Calculated properties

SnSrBaO4 (Cmcm, no. 63) by HSE → cell volume per atom 16 A^3/atom
Rh4TiTa3 (I4/mmm, no. 139) by HSE12s → cell volume per atom 15 A^3/atom
Ga5P2As2Sb (Imm2), on the lattice of Al5P2As2Sb by B3LYP → theoretical electronic band gap 1.5 eV
CaIrSn (P4/nmm), -1.5% biaxial strain in the (001) plane by r²SCAN (remark: without LO-TO splitting) → ω_max(Γ) 215 cm⁻¹
nickel diarsenide (C2/c, no. 15) by GGA-PBEsol → modulus of rigidity (Hill average) 50.29 GPa, VRH Young's modulus 127.4 GPa, Poisson's ratio (Hill) 0.266, vL (polycrystal) 4.830 km s⁻¹, polycrystalline transverse sound velocity 2.726 km s⁻¹
ordered Mg0.25Zn0.75Se (R3m, no. 160) by GGA-PBEsol → lowest zone-centre optic mode frequency (negative when imaginary) 37.67 cm⁻¹
BaGeP2S8 (C2/m, no. 12) by r²SCAN (remark: without LO-TO splitting) → ω_max(Γ) 602 cm⁻¹
Bi2Sr3O4Te2 (R-3m, no. 166) by HSE06+D3(BJ) → K0 64 GPa
PNO2Br6 (C2/m) by LDA → cell volume per atom 22 A^3/atom
ordered Sn0.5Si0.5O2 (Cmmm, no. 65), +2% uniaxial strain along [001], other dimensions held by HSE → theoretical electronic band gap 3.8 eV
LiO4Cl (I-42m, no. 121) by LDA → cell volume per atom 11 A^3/atom; vs experiment: LiO4Cl (Pnma): volume = 12.05 Å³/atom (diffraction)
Au3AgLi4O4 (C2/m, no. 12) by GGA-PBEsol → polycrystalline transverse sound velocity 1.597 km s⁻¹, Debye characteristic temperature from elastic data 231.8 K
Cd2HgZnSe4 (Cm), +1.6% biaxial strain in the (001) plane, other dimensions held by LDA → elastic strain energy 5.153 meV atom⁻¹, mean biaxial stress (tension positive) 1.906 GPa
Zn2MgSSe2 (P3m1, no. 156), on the lattice of MgCd2SSe2 by HSE → theoretical minimum vertical band gap 2.163 eV
hcp tin by GGA-PBEsol (remark: doubtful) → ρab (phonon-limited, 300 K) 13.90 μΩ-cm, ρc (phonon-limited, 300 K) 11.99 μΩ-cm, total EPC strength λ 1.413; vs experiment: Sn (I41/amd): electron–phonon coupling constant = 0.72 (inversion of superconducting tunnelling spectra); Sn (tetragonal, I41/amd): resistivity = 13.3 μΩ cm (along c, 298 K); Sn (β, I41/amd): resistivity = 9.9 μΩ cm (single crystal, in the basal plane, 298 K)
B5P2AsBiSb (P1) by HLE17 → hole conductivity effective mass (directional harmonic mean) 0.326 m_0
ordered Ga0.4Al0.6As (Cm, no. 8), -0.8% uniaxial strain along [100] by GGA-PBEsol (remark: without LO-TO splitting) → ω_max(Γ) 366 cm⁻¹
Cs3TaS2Se2 (Fmm2), -1% biaxial strain in the (001) plane by HSE → longest S bond length in the first coordination shell 2.252 Å, εzz (z normal to the (001) plane) 0.573 %
Sn2TlRbCl6 (R3, no. 146) by mTASK → hole conductivity effective mass (directional harmonic mean) 0.505 m_0
CuAuPt2 (P4/mmm, no. 123) by r²SCAN (remark: without LO-TO splitting) → ω_max(Γ) 187 cm⁻¹
zirconium digermanide (P6222, no. 180) by r²SCAN → cell volume per atom 18 A^3/atom; vs experiment: ZrGe2 (Cmcm): volume = 17.78 Å³/atom (diffraction)
AlGaCu2O4 (P-6m2, no. 187) by r²SCAN → cell volume per atom 10 A^3/atom
Ag5Ca (F-43m, no. 216) by HISS+SOC → theoretical electronic band gap 0.0 eV
ZrSi2C3 (Imm2, no. 44) by r²SCAN → effective mass of electrons 0.34 m_0
Pd2LaMgGe2 (P-3m1, no. 164) by SevenNet-l3i5 (machine-learned potential) → K0 89 GPa
BiAgKCl6 (C2, no. 5) by GGA-PBEsol → cell volume per atom 31 A^3/atom
LaCo2Ge2 (I4/mmm) by r²SCAN → cell volume per atom 17 A^3/atom
Au3V2Nb (P4/mmm, no. 123), on the lattice of NbV2Rh3 by HSE → density of states N(E) averaged over approximately EF ± 0.2 eV 0.572 states/eV per atom
Al3Rh2Ru (P4/mmm, no. 123) by GGA-PBEsol → cell volume per atom 13 A^3/atom
PtScAs (F-43m, no. 216) by GGA-PBEsol → lowest zone-centre optic mode frequency (negative when imaginary) 161.2 cm⁻¹
Ti3Co2PtGe3 (R32) by r²SCAN → net magnetization 0.3 μB/atom
Al4WTi3 (C2, no. 5) by r²SCAN+SOC (remark: doubtful: it includes the strain energy of another functional's geometry) → E_form -0.3 eV atom⁻¹